Computed values

Formula, Space group, System, Theory, Remark, Result, measured
CuN3, I41/amd, at 4 GPa, rev-vdW-DF2, -, atomic volume 10.5 Å3/atom, -
CrW₃Zr₂, R-3m, -, OFR2, -, D(E) averaged from about 0.2 eV below to about 0.2 eV above EF 0.506 states/eV per atom, -
Cd5Zn2Se2Te5, R3m, +1.6% uniaxial strain along [0001], HSE06, -, theoretical energy band gap 0.98 eV, -
ordered Ge₁.₅Si₀.₅C, Cm, -, HSE06, doubtful: it includes the strain energy of another functional's geometry, E_f 0.47 eV atom⁻¹, -
Co5Ag3, Pmm2, -, r2SCAN, doubtful: it includes the strain energy of another functional's geometry, E_f 0.39 eV atom⁻¹, -
Bi4As2Te3, P-3m1, -, SevenNet-l3i5+D3(BJ) (machine-learned potential), -, elastic stiffness coefficient c44 27.05 GPa; Hill-averaged Poisson ratio 0.319, -
Co₆Pt₅Mn, Cmmm, -, PET-OMat-S (machine-learned potential), -, Voigt–Reuss–Hill shear modulus 133.7 GPa; VRH Young's modulus 319.5 GPa; Hill-averaged Poisson ratio 0.195; isotropic aggregate VP 4.800 km/s; isotropic aggregate VS 2.953 km/s; Debye temperature from elastic constants 418.1 K, -
AuRhSe2, P63/mmc, +6.75% shear strain between [0001] and [11-20], mBEEF, -, "theoretical direct gap Eg,dir 1.183 eV", -
Mn2NiZnC, P4/mmm, spins parallel, PBEsol, -, a-axis length 3.782 Å; unit-cell parameter c 3.760 Å; theoretical density 7.596 g/cc; mean nearest-neighbour (NN) spacing 2.042 Å, -
Sr4PBiSe, I4mm, -, MACE-MPA-0+D3(BJ) (machine-learned potential), -, E_f -1.05 eV atom⁻¹, -
Fe₂PdTe₄, C2/m, ferromagnetic alignment, SOGGA11, -, magnetization M 0.27 μB per atom, -
Zr₂Si, P4/nmm, -, r2SCAN, -, atomic volume 19.6 Å3/atom, Zr2Si (I4/mcm): volume 19.29 Å³/atom (diffraction)
Mn₃CrMo₄, P4/mmm, "+3% biaxial strain parallel to (001), zero out-of-plane strain", PBEsol, -, D(E) averaged from about 0.2 eV below to about 0.2 eV above EF 1.315 states/eV per atom; spin polarization near EF 47.49 %; largest single-site spin moment (m_max) 1.136 Bohr magnetons; strain energy 36.94 meV/atom; mean biaxial stress (tension positive) 13.33 GPa, -
CmPt₂, Fd-3m, +1% strain applied along the [111] axis, r2SCAN, -, magnetization M 2.35 μB per atom, -
Ca2TaTiO6, R3, -, MACE-MPA-0 (machine-learned potential), -, elastic stiffness coefficient c44 78.74 GPa; Hill-averaged Poisson ratio 0.305; isotropic aggregate VP 6.764 km/s; isotropic aggregate VS 3.582 km/s; Debye temperature from elastic constants 517.4 K, -
InCdPt₁₀, Cmmm, -, r2SCAN, -, atomic volume 15.9 Å3/atom, -
HfBi₂CaO₆, R3, -, mBJ, doubtful, harmonic mean of the directional hole effective masses 3.362 m_e, -
Bi₂ZnSr₃O₉, P-3m1, -, HSE06, doubtful, theoretical energy band gap 0.27 eV, -
Na2ScBiSe2S2, P2/m, +1% biaxial strain in the (001) plane, SevenNet-0+D3(BJ) (machine-learned potential), -, atomic volume 23.0 Å3/atom, -
Ni₉Pd₂Co, I4/mmm, "I4/mmm configuration, 56% heteroatomic pairs", PBEsol, -, D(E) averaged from about 0.4 eV below to about 0.4 eV above EF 1.431 states/eV per atom; spin polarization near EF -63.71 %; largest single-site spin moment (m_max) 1.796 Bohr magnetons; relative energy vs. P4/mmm ordering 3.989 meV/atom, -
BiSc₅SiSe₃S₂, Cm, -, PBEsol, -, D(E) averaged from about 0.4 eV below to about 0.4 eV above EF 0.413 states/eV per atom, -
α-O, -, pressurized to 1.5 GPa, mBJ, -, conduction-band effective mass 2.63 m_e, -
Sr₄GeSeCl₂, P2/m, -, r2SCAN, -, median optical transition energy 2.761 eV, -
C4H5N3O2, P1, -, HSE06+D3, -, theoretical energy band gap 3.39 eV, -